Simulation summary

Task: estimate the r²SCAN result for orthorhombic Zn3SSe2 (Cmc21).
Answer: volume 21.6 Å³ per atom

Q: What does RPBE give for CsCl-type PdAl?
A: The volume is 14.9 Å³ per atom.

Task: estimate the r²SCAN result for InGa2Al2AsSb4 (C2).
Answer: volume 28.9 Å³ per atom

Q: What does LDA give for rhombohedral LiAgTa2O6 (R32)?
A: The volume is 11.0 Å³ per atom.

Task: estimate the PET-OMat-S (machine-learned potential) result for monoclinic IrCoSi2 (P21).
Answer: volume 12.3 Å³ per atom

Task: estimate the PET-MAD-S 1.6 (machine-learned potential) result for tetragonal NaAgF2 (P4/mmm).
Answer: volume 14.0 Å³ per atom

Task: estimate the PBE+D3(BJ) result for 1T-SnSe2 (P-3m1).
Answer: volume 25.4 Å³ per atom
In experiments on SnSe2 (P-3m1), the volume is 25.64 Å³/atom (diffraction).

Task: estimate the PBE result for tetragonal Rb4F2BrCl (P4/m).
Answer: volume 30.7 Å³ per atom

Q: What does PBE+D3 give for cubic ZnCd3Te4 (P-43m)?
A: The volume is 33.6 Å³ per atom.

Q: What does PBEsol give for hcp Zr?
A: The volume is 22.5 Å³ per atom.
Measurements on Zr (P63/mmc) find a volume of 23.28 Å³/atom (diffraction).

Task: estimate the PET-OMat-S (machine-learned potential) result for L10 NiFe (P4/mmm).
Answer: volume 11.2 Å³ per atom
Measurements on it find a volume of 11.49 Å³/atom (diffraction).

Task: estimate the PBEsol result for zinc-blende CdO.
Answer: volume 16.3 Å³ per atom
Experimentally, CdO (Fm-3m) has a volume of 12.95 Å³/atom (diffraction).

Q: What does LDA give for monoclinic InP3O9 (Cc)?
A: The volume is 12.8 Å³ per atom.
Experimentally, InP3O9 (Cc) has a volume of 13.12 Å³/atom (diffraction).

Task: estimate the PBEsol result for monoclinic RhCu2Ag (P2/m).
Answer: volume 13.4 Å³ per atom

Task: estimate the MACE-MPA-0 (machine-learned potential) result for monoclinic B3N2P (Cm) (remark: doubtful).
Answer: volume 10.3 Å³ per atom

Task: estimate the MACE-MPA-0+D3(BJ) (machine-learned potential) result for monoclinic AlGaO3 (Pm).
Answer: volume 9.8 Å³ per atom

Q: What does PBE give for trigonal GaAlAs2 (P3m1)?
A: The volume is 23.8 Å³ per atom.

Q: What does PBE+D3(BJ) give for PbZrS2F2 (P4mm)?
A: The volume is 16.9 Å³ per atom.

Task: estimate the PBE result for orthorhombic HfTiSiGe (Pmmm).
Answer: volume 16.9 Å³ per atom

Task: estimate the PET-OMAD-S (machine-learned potential) result for trigonal InAlPSb (P3m1).
Answer: volume 27.1 Å³ per atom

Task: estimate the PBE+D3(BJ) result for rhombohedral InTe (R3m).
Answer: volume 35.2 Å³ per atom
When InTe (Fm-3m) is measured, the volume is 29.22 Å³/atom (diffraction).

Task: estimate the rev-vdW-DF2 result for ScGeSbTeSe3 (Pm).
Answer: volume 26.2 Å³ per atom

Q: What does PBEsol give for ZnCdS2 (P-4m2)?
A: The volume is 21.8 Å³ per atom.

Q: What does MACE-MPA-0 (machine-learned potential) give for hexagonal TaNbC2 (P-6m2)?
A: The volume is 13.1 Å³ per atom.